| Formula | Symmetry | System | lab value | Theory | Remark | Result |
|---|---|---|---|---|---|---|
| wurtzite BP | P63mc | - | BP (zincblende, F-43m): electron mass 0.67 m_e (300 K) | PBEsol | - | mean electron effective mass 0.34 electron masses |
| Ti$_{2}$CSn MAX phase | P6$_{3}$/mmc, No. 194 | - | a = 3.16, c = 13.67 Å (MAX phase), density 6.36 g/cm³ (211 MAX phase, theoretical density from lattice parameters) | r2SCAN | - | lattice constant a 3.169 Å; lattice constant c 13.72 Å; density 6.301 g/cm³; mean distance to the nearest neighbour 2.344 Å; shortest distance from Sn to its first shell of neighbours 2.952 Å; longest distance from Sn to its first shell of neighbours 3.169 Å |
| Nb$_{2}$RuCu | P4/mmm, No. 123 | under uniaxial strain of -3% in the [001] direction | - | revTPSS | - | density of states within about 0.2 eV of the Fermi level 0.801 states/eV per atom; mean Fermi velocity 2.892 10⁵ m/s |
| Hf$_{3}$CN$_{2}$ | P6$_{3}$22, No. 182 | biaxial ε$_{∥}$ = +2.4%, (0001) plane | - | PBE | - | density of states within about 0.4 eV of the Fermi level 0.295 states/eV per atom |
| dolomite-type SrB2SnO6 | R-3 | - | volume 11.82 Å³/atom (diffraction) | SevenNet-0 (machine-learned potential) | - | volume 12.3 Å³ per atom |
| YGaAl$_{2}$O$_{6}$ | R32, No. 155 | - | - | HSE06@PBE | - | calculated band gap 4.39 eV |
| Zr$_{2}$TaNbN$_{4}$ | Pmm2, No. 25 | - | - | PET-MAD-S 1.6 (machine-learned potential) | - | volume 11.3 Å³ per atom |
| SrI$_{2}$ | Fm$\bar{3}$m, No. 225 | biaxial ε$_{∥}$ = +1.5%, (001) plane | - | r2SCAN | - | calculated smallest direct gap 3.531 eV |
| Co$_{2}$NiSi$_{6}$ | P$\bar{3}$m1, No. 164 | - | - | PW91 | - | density of states within about 0.2 eV of the Fermi level 0.231 states/eV per atom |
| RbOs$_{2}$O$_{6}$ β-pyrochlore | - | - | - | SCAN | - | density of states within about 0.4 eV of the Fermi level 0.562 states/eV per atom |
| ScTaInC | P$\bar{3}$m1, No. 164 | P3m1 chemical order, 0% hetero-pairs | - | RPBE | - | density of states within about 0.4 eV of the Fermi level 0.415 states/eV per atom |
| Ti$_{2}$Ta$_{2}$Si$_{3}$Ge | Pmm2, No. 25 | biaxial ε$_{∥}$ = +2.4%, (001) plane | - | MACE-MPA-0 (machine-learned potential) | - | energy relative to the unstrained cell 12.55 meV/atom; mean in-plane stress, positive in tension 5.267 GPa |
| SiO$_{2}$ | P3$_{1}$21, No. 152 | biaxial ε$_{∥}$ = +2.4%, (0001) plane | unstrained SiO2 (P3221): highest zone-centre phonon 1157 cm⁻¹ (1.5 K, infrared reflectivity fit) | r2SCAN | without LO-TO splitting | highest zone-center phonon frequency 1168 cm⁻¹ |
| La$_{2}$NiZnSb$_{4}$ | P$\bar{4}$m2, No. 115 | at 8 gigapascals | - | PBEsol | - | lattice constant a 4.225 Å; lattice constant c 9.855 Å; density 8.390 g/cm³; mean distance to the nearest neighbour 2.834 Å; shortest distance from Sb to its first shell of neighbours 2.611 Å; longest distance from Sb to its first shell of neighbours 3.251 Å |
| CsRbAu2 | Fm-3m | - | - | r²SCAN+rVV10 | - | bulk modulus 17 GPa |
| LiSbSe$_{2}$ | Fddd, No. 70 | - | - | PET-OMat-S (machine-learned potential) | - | volume 23.3 Å³ per atom |
| In$_{3}$Te$_{4}$ | Fd$\bar{3}$m, No. 227 | - | - | PBE | - | lowest optical phonon at the zone centre (negative if imaginary) 21.99 cm⁻¹ |
| Ge2ZrTiO6 | Fm-3m | - | - | LAK | - | formation energy -2.22 eV per atom |
| TaMnB$_{2}$ | Amm2, No. 38 | biaxial ε$_{∥}$ = +0.75%, (010) plane | - | PBEsol | - | lattice constant a 3.048 Å; lattice constant b 3.139 Å; lattice constant c 8.203 Å; density 10.90 g/cm³; mean distance to the nearest neighbour 2.041 Å; shortest distance from B to its first shell of neighbours 1.806 Å |
| SnS | - | sheet | - | HSE06 | - | electron affinity 2.86 eV |
| CdZnTe$_{2}$ | P3m1, No. 156 | - | - | r2SCAN | - | volume 31.8 Å³ per atom |
| Ba$_{4}$Hf$_{3}$ZrO$_{10}$S$_{2}$ | P4mm, No. 99 | biaxial ε$_{∥}$ = -1%, (001) plane | - | PBE | - | volume 16.4 Å³ per atom |
| GaBN$_{2}$ | P3m1, No. 156 | - | - | mBJ | - | mean electron effective mass 0.40 electron masses |
| Mg$_{2}$LaTaO$_{6}$ | P4/mmm, No. 123 | - | - | r2SCAN | - | formation energy -2.09 eV per atom |
| HfTi$_{3}$N$_{4}$ | P$\bar{6}$m2, No. 187 | - | - | PBEsol | - | formation energy -1.84 eV per atom |
| FeCoPtNi | Pmmm, No. 47 | - | - | WC | - | density of states within about 0.2 eV of the Fermi level 0.717 states/eV per atom; mean Fermi velocity 3.687 10⁵ m/s; spin polarisation near the Fermi level -37.56 %; largest spin moment on one atom 2.880 μB |
| InTe | P6$_{3}$/mmc, No. 194 | - | InTe (Fm-3m): volume 29.22 Å³/atom (diffraction) | MACE-MPA-0+D3(BJ) (machine-learned potential) | - | volume 35.3 Å³ per atom |
| spinel MgGa$_{2}$O$_{4}$ | - | under biaxial strain of +4.5% in the (001) plane, other dimensions fixed | - | PBE0@PBE | - | calculated smallest direct gap 5.180 eV |
| InS | R3m, No. 160 | - | - | PET-OMat-S+D3(BJ) (machine-learned potential) | - | elastic constant C44 11.11 GPa; Poisson's ratio (Hill average) 0.247 |
| MoTe2 | - | sheet | - | PET-OMAD-S (machine-learned potential) | without LO-TO splitting | highest zone-center phonon frequency 293 cm⁻¹ |
| Na$_{2}$PbSnO$_{4}$ | P$\bar{6}$m2, No. 187 | - | - | SevenNet-l3i5 (machine-learned potential) | - | elastic constant C11 83.74 GPa; elastic constant C12 84.31 GPa; elastic constant C13 22.63 GPa; elastic constant C33 133.8 GPa; elastic constant C44 31.56 GPa |
| hexagonal InN | - | - | C12 104 GPa (298 K); InN (P63mc): C11 225 GPa (film, grazing-incidence inelastic x-ray scattering), C13 108 GPa (film, grazing-incidence inelastic x-ray scattering), C33 265 GPa (film, grazing-incidence inelastic x-ray scattering) | PET-MAD-S 1.6+D3(BJ) (machine-learned potential) | - | shear modulus (Hill average) 54.16 GPa; Young's modulus (Hill average) 144.2 GPa; elastic constant C11 223.6 GPa; elastic constant C12 115.7 GPa; elastic constant C13 95.14 GPa; elastic constant C33 226.4 GPa |